Simulation summary

Q: What does PBE0 give for KMg(CO₃)(HCO₃) [P1]?
A: The calculated minimum direct energy gap is 6.72 eV, the ρ is 2.12 g/cm3 and the energy relative to the most stable decomposition products is 54 meV/atom.

Q: What does r2SCAN+rVV10 give for Tl₂HfSnSe₄ [C2/c]?
A: The enthalpy of formation is -0.89 eV/atom.

Experimentally, LiAuF4 (C2/c) has a volume of 12.22 Å³/atom (diffraction).
Q: What does r2SCAN give for LiAuF₄ (lithium tetrafluoroaurate) [P2₁/c]?
A: The mean atomic volume is 13.8 Å3/atom.

Task: estimate the PBE result for TaW2 [I4/mmm].
Answer: ρ 18.17 g/cm3, cohesion energy 8.42 eV/atom and total DOS at the Fermi energy 0.37 per eV per atom

Q: What does r2SCAN give for CsLi2TlCl4 [I422]?
A: The enthalpy of formation is -1.83 eV/atom.

As measured, Cu3AsS4 (Pmn21) has a band gap of 1.24 eV.
Q: What does HSE06 give for Cu3AsS4 [Pmn21]?
A: The calculated energy band gap is 0.94 eV.

Q: What does HSEsol give for BiSb₃Cl₂ [Pnma]?
A: The total magnetic moment per atom is 0.00 μ_B/atom.

Task: estimate the HSE06 result for AgAuF₄ (silver tetrafluoroaurate) [I4/mcm].
Answer: calculated minimum direct energy gap 2.76 eV